Calculated properties

Within B3PW91, GaAl3P3As [R3m] is found to have a computed direct gap Eg,dir of 3.066 eV.

Within r2SCAN meta-GGA, trigonal TlMgO₆I [P312] (P = 16 GPa) is found to have a computed direct gap Eg,dir of 1.938 eV.

Within HSE06 hybrid DFT, GaInS2 [R3m] (on the lattice of ScInS2) (remark: doubtful: a control may not isolate what it is meant to, or may not be quite as described) is found to have a computed direct gap Eg,dir of 1.643 eV.

orthorhombic GaAuSTe [I2₁2₁2₁] (in the AgGaSTe lattice) was studied in HSE06 hybrid DFT, where its computed direct gap Eg,dir equals 0.619 eV.

Within HSE06+D3(BJ), rhombohedral lead disulfide (PbS₂) [R3̄m] (in the SnS₂ lattice) is found to have a computed direct gap Eg,dir of 0.889 eV.

Within HSE06 hybrid DFT, rhombohedral Al₃Ga₂P₂As₃ [R3m] is found to have a computed direct gap Eg,dir of 2.167 eV.

Within HSE06+D3(BJ), trigonal Zr₄HfS₃Se₇ [P3m1] (uniaxial [112̄0] strain of +2%) is found to have a computed direct gap Eg,dir of 1.508 eV.

Within PBEsol+U, tetragonal Cu₂Sc₂Ba₃O₅S₂ [I4/mmm] is found to have a computed direct gap Eg,dir of 2.274 eV. In the lab, Cu2Sc2Ba3O5S2 (I4/mmm) shows a band gap of 3.24 eV (powder, diffuse reflectance).

zinc-blende mercury(II) sulfide was studied in HSEsol, where its computed direct gap Eg,dir equals 0.339 eV. When HgS (F-43m) is measured, the optical gap is 0.54 eV (film, absorption edge from transmission and reflection).

trigonal Zn₅HgS₆ [P3m1] was studied in r2SCAN meta-GGA, where its computed direct gap Eg,dir equals 1.371 eV.

cubic WLaBaNaO₆ [F4̄3m] was studied in WC, where its computed direct gap Eg,dir equals 2.449 eV.

Pb5SnS5Se [P3m1] (+3.6% biaxial strain in the (0001) plane) was studied in TASK, where its computed direct gap Eg,dir equals 1.158 eV.